Simulation summary

formula & symmetry & system & experiment & method & remark & result \\
\hline
BiPt$_2$Y$_2$(100) slab & P4/mbm & film 3.9 angstroms in thickness & - & BEEF-vdW & doubtful: it includes the strain energy of another functional's geometry & surface energy 1.13 J/m2 \\
K$_2$Rb$_2$OBr$_2$(100) slab & I4/mmm & film 10.3 angstroms in thickness & - & r²SCAN & - & electron affinity 1.24 eV \\
TiCrIr6 & P-6m2 & neutral Cr-on-Ir antisite (site 1 of 2), 24-atom cell & - & optPBE-vdW & - & density of states within about 0.4 eV of the Fermi level 0.719 states/eV per atom; spin polarisation near the Fermi level -4.96 %; net spin moment of the cell 1.538 μB; largest spin moment on one atom 1.900 μB \\
SnGe$_{13}$ & Cm & neutral germanium vacancy (site 5 of 13), Ge-rich environment, 42 atoms per supercell & - & HSE & doubtful: it includes the strain energy of another functional's geometry & formation energy 2.92 eV \\
Nb2MoN3 & P-6m2 & neutral Mo vacancy, 48-atom cell & - & TM & - & density of states within about 0.4 eV of the Fermi level 0.334 states/eV per atom \\
AlB$_5$N$_6$ & P3m1 & gallium substituting for boron (site 5 of 5), with 5% gallium & - & RS-DDH & - & calculated widest gap near the Fermi level 4.793 eV; calculated gap between filled and empty levels 4.793 eV \\
LaRuFeSi2 & I-4m2 & (100) surface, 8.2 Å film & - & PBEsol+DMFT & - & largest lasting moment of a d shell in the paramagnet 1.948 μB; largest instantaneous moment of a d shell 2.340 μB \\
ordered HgS$_{0.5}$Se$_{0.5}$(110) slab & I$\bar{4}$2d & film 8.5 angstroms in thickness & - & TASK & - & calculated band gap 1.33 eV \\
CoPTe & Pca2$_1$ & - & - & SevenNet-0 (machine-learned potential) & - & bulk modulus 99 GPa \\
In3Al4P4Sb3 & R3m & - & - & r²SCAN & - & density of states within about 0.4 eV of the Fermi level 0.086 states/eV per atom \\
SnAgFrCl$_6$ & P312 & - & - & r²SCAN & - & formation energy -1.32 eV/atom \\
In$_2$Cu$_2$NiRhZr$_2$ & P$\bar{4}$m2 & neutral nickel vacancy, 32-atom simulation cell, with respect to the elemental phases & - & GGA-PBEsol & - & formation energy 1.21 eV \\
CsH$_2$PO$_4$ & Fdd2 & - & CsH2PO4 (P21/m): volume = 14.67 Å³/atom (diffraction) & HSE & - & volume 15.1 Å³/atom \\
Ag$_2$Mg$_4$Ca(001) slab & P4$_2$/mnm & film 4.5 angstroms in thickness & - & LDA & - & calculated band gap 0.00 eV \\
Co$_4$CaAs$_2$(100) slab & P4$_2$/mnm & film 14.4 angstroms in thickness & - & HISS & - & density of states within about 0.2 eV of the Fermi level 0.161 states/eV per atom; spin polarisation near the Fermi level -17.95 % \\
CoFeSb$_4$(110) slab & P2/m & film 5.6 angstroms in thickness & - & LDA & - & magnetic moment 0.00 μB/atom \\
Ba2MoWO6 & Fm-3m & - & - & GGA-PBEsol & - & density of states within about 0.4 eV of the Fermi level 0.349 states/eV per atom; spin polarisation near the Fermi level 5.49 %; largest spin moment on one atom 0.327 μB \\
IrAsTe(001) slab & P2$_1$3 & film 6.2 angstroms in thickness & - & mBEEF & - & ionization potential 5.23 eV \\
Bi$_2$PtNi & P$\bar{3}$m1 & - & - & WC & - & density of states within about 0.4 eV of the Fermi level 0.567 states/eV per atom \\
MnNaCl$_3$(10$\bar{1}$1) slab & R$\bar{3}$ & film 10.8 angstroms in thickness & - & HSE03 & doubtful: the result may have an error that comes from the set-up or the analysis & largest spin moment on one atom 4.606 μB \\
Cu$_2$Ca$_3$O$_5$(010) slab & Immm & film 7.6 angstroms in thickness & - & r2SCAN+D4 & doubtful: the gap is so narrow that the bands may be crossed or inverted & calculated band gap 0.03 eV \\
SnAg$_5$ & C2/m & - & - & GGA-PBEsol & - & density of states within about 0.2 eV of the Fermi level 0.247 states/eV per atom \\
Rb3Na2AuSb2 & R-3m & (11-20) surface, 11.5 Å film & - & HSE & - & ionization potential 2.88 eV \\
AgYMg$_4$(001) slab & Pmma & film 7.6 angstroms in thickness & - & HSE & - & calculated band gap 0.00 eV \\
InGaS3 & P61 & Pb substituting for In, 1 in 6 & - & r²SCAN & - & lattice constant a 6.805 Å; lattice constant c 18.18 Å; mean distance from the doped site to its 5 nearest neighbours 2.783 Å; change in volume per atom 1.384 % \\
chalcopyrite InCuTe$_2$ & - & aluminum substituting for indium, on 1 of 8 sublattice sites & undoped InCuTe2 (I-42d): band gap = 0.97 eV (single crystal, 293 K, absorption edge from transmission and reflection) & HSE & - & calculated widest gap near the Fermi level 1.169 eV; calculated gap between filled and empty levels 1.169 eV \\
Al$_4$GaB$_3$N$_8$ & Cm & neutral nitrogen vacancy (site 2 of 8), 32-atom simulation cell, with respect to the elemental phases & - & SOGGA11 & doubtful: it includes the strain energy of another functional's geometry & formation energy 4.27 eV \\
PtKCsTe$_2$ & Imm2 & - & - & HSE & - & volume 36.4 Å³/atom \\
Cu$_5$Ag & Cmmm & - & - & HISS & - & calculated band gap 0.00 eV \\
Nb$_3$Te$_4$ & P6$_3$/m & silver substituting for niobium, on 1 of 12 sublattice sites & - & r2SCAN+rVV10+SOC & doubtful: it includes the strain energy of another functional's geometry & substitution energy 1.78 eV \\
AlGaZn$_2$La & - & (100) surface slab, ~10 Å slab cut parallel to the {100} planes of the tetragonal parent structure & - & GGA-PBEsol & - & lattice constant a 4.215 Å; lattice constant b 10.79 Å; mean distance to the nearest neighbour 2.654 Å; height between the outermost atoms 8.697 Å \\
Ir$_7$Cr & Fm$\bar{3}$m & cobalt substituting for chromium, on 1 of 4 sublattice sites & - & GGA-PBEsol & - & density of states within about 0.4 eV of the Fermi level 0.919 states/eV per atom; spin polarisation near the Fermi level 2.43 %; largest spin moment on one atom 1.548 μB \\